First-principles data

Calculations on Bi4Sr10O3 (I4/mmm, no. 139) with r2SCAN+rVV10 yield an elongation of the Wulff shape of 1, an ECS flatness of 1.63, a relative area of the most exposed facet family in the Wulff construction of 44 %, a Wulff-averaged surface energy of 0.39 J/m2, a formation energy of a 5 nm nanoparticle of -1.611 eV atom⁻¹ and a Wulff shape sphericity Ψ of 0.84. With r²SCAN, we obtain for the (111) facet of Sr2Ge (Fm-3m, no. 225) (remark: on (111), next to Ge and Sr) a DFT-r2SCAN reaction barrier for H2 dissociation starting from the free molecule and clean surface of 0.286 eV, a r2SCAN transition-state energy for H2 dissociation of 0.29 eV and an E_ads(dissociated H2, adjacent fragments, r2SCAN) of -0.19 eV. With HSEsol, we obtain for Cd8Si8Sb15Te (C2) a cell volume per atom of 29.4 Å³/atom. Calculations on HfPd2 (I4/mmm) with r²SCAN yield a volumetric mass density of 12.91 g/cm^3, an energy above the convex hull of competing phases of 8 meV atom⁻¹, a cohesive energy Ec of 5.70 eV atom⁻¹ and a DOS at EF of 0.58 per eV per atom. With the study of doping limits (r2SCAN+rVV10, against HSE06's band edges), we obtain for 2H-MoSeS (P63mc) a p-type pinning level E_pin − E_VBM of -1.55 eV and an EC − EF at the n-type doping limit of -0.95 eV. Calculations on ordered HgSe0.2S0.8 (R3m, no. 160) with r²SCAN yield a volumetric mass density of 7.52 g/cm^3, an energy above the convex hull of competing phases of 30 meV atom⁻¹, a cohesive energy Ec of 1.88 eV atom⁻¹ and a DOS at EF of 0.01 per eV per atom. With r²SCAN, we obtain for Sc2Hf3N4 (Immm) a cell volume per atom of 12.8 Å³/atom. Calculations on the (02-27) facet of hexagonal elpasolite AlNaCs2F6 (R-3m, no. 166) with r²SCAN yield a surface energy σ of 0.43 J/m2. With r²SCAN, we obtain for CaSc2Rh3 (P4/mmm) a cell volume per atom of 17.5 Å³/atom. Calculations on Bi2FeY6 (P-62m, no. 189) with r²SCAN yield a volumetric mass density of 6.52 g/cm^3, an energy above the convex hull of competing phases of 8 meV atom⁻¹, a cohesive energy Ec of 4.28 eV atom⁻¹ and a DOS at EF of 0.62 per eV per atom. Calculations on the (001) facet of 1T'-MoTe2 with RPBE yield an Ead of H using RPBE of 0.75 eV. With r²SCAN, we obtain for In3Sr7O2 (Cmmm, no. 65) an incompressibility of 40 GPa. With the study of adsorption in HSE06 (starting from r2SCAN's structures), we obtain for the (001) facet of Al2Pt2Ca (P4/nmm, no. 129) (remark: on one of two sides that nearly tie) a H adsorption energy (HSE06) of -0.392 eV and an atomic hydrogen adsorption energy minus CO adsorption energy with the HSE06 hybrid functional of 0.59 eV. Calculations on the (010) surface of Sm3Ru (Pnma) with RPBE yield an Ead of H using RPBE of -0.80 eV, an Ead of N using RPBE of -1.77 eV and a ΔE_H* − ΔE_N* (RPBE) of 0.964 eV. With the study of doping limits (r2SCAN+rVV10, against HSE06's band edges), we obtain for Ga4LiNa3Se6 (C2/m, no. 12) an EC − EF at the n-type doping limit of 0.95 eV and a p-type pinning level E_pin − E_VBM of 0.62 eV. With r2SCAN+U, we obtain for CoSnB2O6 (R-3, no. 148) a formation energy E_f of the most favorable swap defect between two different elements of 1.73 eV. Calculations on In8CuAs7S32 (I-4, no. 82) with r2SCAN+rVV10 yield a formation energy per atom of -0.24 eV atom⁻¹. Calculations on Sc2La2SrO7 (I4/mmm, no. 139) with a search for surface states (r2SCAN) (remark: may differ on a face or cut of like energy) yield a semilocal-DFT surface bandgap of 3.73 eV. With r²SCAN, we obtain for the (130) facet of Sc4GeS2 (Cmcm, no. 63) a surface energy σ of 0.91 J/m2. With r²SCAN, we obtain for Ti7Zr5O24 (Pc, no. 7) a formation energy per atom of -3.49 eV atom⁻¹. With r²SCAN, we obtain for Sc2ZnAl3Ge4 (Pm) a volumetric mass density of 4.60 g/cm^3, an energy above the convex hull of competing phases of -1 meV atom⁻¹, a cohesive energy Ec of 3.98 eV atom⁻¹ and a DOS at EF of 0.24 per eV per atom. Calculations on AlZr2N MAX phase with r²SCAN yield a formation energy per atom of -1.20 eV atom⁻¹. With r2SCAN+U+rVV10, we obtain for Ni(NO3)2·2H2O (P2_1/c, no. 14) a formation energy per atom of -0.81 eV atom⁻¹. Calculations on ordered Mg0.5625Cd0.4375O (P-1, no. 2) (no spin) with r2SCANh yield a formation energy per atom of -2.16 eV atom⁻¹. Calculations on the (111) facet of RuInSr2O6 (P2_1/c, no. 14) with r²SCAN yield an IP of 5.78 eV. Experiment gives Nb2Sr2O7 (Cmc21) a band gap of 4.0 eV (layered perovskite). Calculations on Nb2Sr2O7 (Cmc2_1, no. 36) with DD-RSH-CAM with spin-orbit coupling yield a calculated band gap of 5.41 eV. With HSE, we obtain for NbAlO3 (R-3, no. 148) a calculated lowest direct bandgap of 0.82 eV. With r2SCAN+rVV10, we obtain for the (121) facet of InYO3 (Pnma, no. 62) a surface energy σ of 1.49 J/m2. As measured, In2Li2SiS6 (Cc) has an optical gap of 3.61 eV (at an unstated temperature) and a band gap of 3.61 eV. Calculations on In2Li2SiS6 (Cc, no. 9) with HSE yield a calculated lowest direct bandgap of 3.25 eV and a bandgap calculated with spin–orbit coupling (SOC) of 3.24 eV. Calculations on Hg2AlB3C16N16 (P3m1, no. 156) with HSE06+D3 yield a bandgap calculated with spin–orbit coupling (SOC) of 6.05 eV, a volumetric mass density of 2.18 g/cm^3 and an energy above the convex hull of competing phases of 734 meV atom⁻¹. Calculations on Zn2NiTi3 (P4/mmm, no. 123) with r²SCAN yield a calculated band gap of 0.00 eV. With r2SCAN+rVV10, we obtain for Sc5Ge2Sb2 (Cmce, no. 64) an incompressibility of 80 GPa.